Simulation summary

DFT (PBEsol) gives Ti6MoSb2 (P-62m) a volume of 17.7 Å³ per atom.
HSE06 hybrid DFT gives Bi2InO4F (C2/m) (+1.6% biaxial strain parallel to (001), zero out-of-plane strain) a calculated band gap of 3.33 eV.
SevenNet-l3i5 (machine-learned potential) gives CrRh6Pt (P4/mmm) an elastic constant C44 of 130.3 GPa, a Poisson's ratio (Hill average) of 0.348, a longitudinal speed of sound in a polycrystal of 5.437 km/s, a transverse speed of sound in a polycrystal of 2.624 km/s and an elastic Debye temperature of 362.9 K.
DFT (PBEsol) gives NbW2AgAl5 (C2) (+1% biaxial strain parallel to (100), zero out-of-plane strain) (remark: doubtful: it relaxed to a cell whose proportions differ from the given one's by over 8%) a density of states within about 0.2 eV of the Fermi level of 0.536 states/eV per atom, an energy relative to the unstrained cell of 2.713 meV/atom and a mean in-plane stress, positive in tension of 2.829 GPa.
SCAN gives NiSi2P3 (Cm) a volume of 17.1 Å³ per atom.
When HgCl2 (Pnma) is measured, the volume is 27.37 Å³/atom (diffraction). HSE06+D3 gives HgCl2 (P-3m1) (remark: doubtful: two programs disagree under rev-vdW-DF2) a volume of 26.4 Å³ per atom.
HSEsol predicts that IrCuAl2 (Cmme) (under uniaxial strain of -2.4% in the [010] direction) has a calculated band gap of 0.00 eV.
DFT (PBEsol) predicts that RbK2Tl3I6 (C2/m) has a volume of 43.0 Å³ per atom.
r2SCAN meta-GGA predicts that ScNbP2 (P4/mmm) has an energy of formation of -1.18 eV per atom.
HSE06 hybrid DFT predicts that PuIn3 (P4/mmm) (+2.4% (001) biaxial strain) (remark: not the ground state) has a net moment of 0.00 μB per atom.
HSE06 hybrid DFT gives Cd2Hg2SeTe3 (Ima2) a calculated band gap of 0.31 eV.
HISS predicts that Ca2MgPt4Ge3 (P-4m2) (-3% (110) biaxial strain) has a density of states within about 0.2 eV of the Fermi level of 0.326 states/eV per atom.
HSE06+D3(BJ) gives C4H10N2O4 (Pccn) (-2% biaxial strain in the (010) plane) a mean electron mass of 3.04 electron masses.
r2SCAN meta-GGA predicts that Pb2ZrSnO6 (P4/mmm) has a volume of 14.0 Å³ per atom.
DFT (PBEsol) predicts that Mn3Co2PtNi2 (Fmm2) (remark: doubtful) has a net moment of 0.00 μB per atom.
HSE12s predicts that Ba2FePbO6 (Fm-3m) (at 6 GPa) (remark: not the ground state) has a calculated band gap of 0.00 eV.
r2SCAN meta-GGA gives HfMo3C2N2 (C2/m) a volume of 10.8 Å³ per atom.
optB88-vdW gives W2MoReSe8 (Imm2) (+3% biaxial strain parallel to (010), zero out-of-plane strain) a density of states within about 0.4 eV of the Fermi level of 0.287 states/eV per atom.
BLYP+D3 predicts that ordered Sr0.5Ca0.5S2 (P4/nbm) has a mean electron mass of 0.53 electron masses.
In experiments on MnSe0.5Te0.5 (alloy, P63mc), the band gap is 2.7 eV (film, UV-visible optical transmission). HSE06 hybrid DFT gives ordered MnSe0.5Te0.5 (P3m1) (keeping the Cd2SeTe lattice) a calculated band gap of 1.16 eV.
HSE06 hybrid DFT gives Fe6PdPt3Ni4 (P1) a calculated band gap of 0.00 eV.
r2SCAN+rVV10 predicts that TaCuTe5 (Cmcm) has a shear modulus (Hill average) of 13.41 GPa, a Young's modulus (Hill average) of 35.01 GPa and a Poisson's ratio (Hill average) of 0.306.
DFT (PBEsol) predicts that MnNi7 (R-3m) has an elastic constant C13 of 118.0 GPa, an elastic constant C33 of 404.7 GPa, an elastic constant C44 of 86.31 GPa, a highest zone-centre vibration of the computed cell of 310.6 cm⁻¹, a largest spin moment on one atom of 3.117 μB and a Poisson's ratio (Hill average) of 0.298.
MACE-MPA-0 (machine-learned potential) predicts that Ca6Cd2N (Fm-3m) (+1% (111) biaxial strain) has a volume of 29.3 Å³ per atom.